First-principles data

| Formula | Space group | Case | Method | Calculated lowest direct bandgap [eV] | experimental value |
|---|---|---|---|---|---|
| chalcopyrite copper indium disulfide | - | at the r2SCAN geometry | B3LYP | 1.45 | band gap 1.5 eV (chalcopyrite, 298 K) |
| chalcopyrite copper aluminium ditelluride | - | - | revPBE+D3 | 1.42 | band gap 2.18 eV (single crystal, 80 K, absorption edge from transmission and reflection) |
| diamond cubic Si | Fd-3m | - | revPBE | 2.55 | smallest direct gap 3.4 eV (298 K, at Γ) |
| K₃Ta₂AsSe₁₁ | Cc | after r2SCAN+rVV10 structural relaxation | G0W0 from PBE | 2.19 | - |
| triclinic thallium antimony disulfide | - | after r2SCAN+rVV10 structural relaxation | r2SCANh | 2.00 | smallest direct gap 1.69 eV (300 K, reflectivity) |
| niobium(V) iodide | P-1 | after r2SCAN+rVV10 structural relaxation | G0W0 from r2SCAN | 1.64 | - |
| KGaSnSe₄ | I222 | - | B3LYP | 3.10 | KGaSnSe4 (γ, cubic, Pa-3): band gap 2.1 eV |
| InGaO₃ II | - | - | GGA-PBE | 1.55 | InGaO3 (β-Ga2O3 type, C2/m): band gap 3.3 eV (approximate) |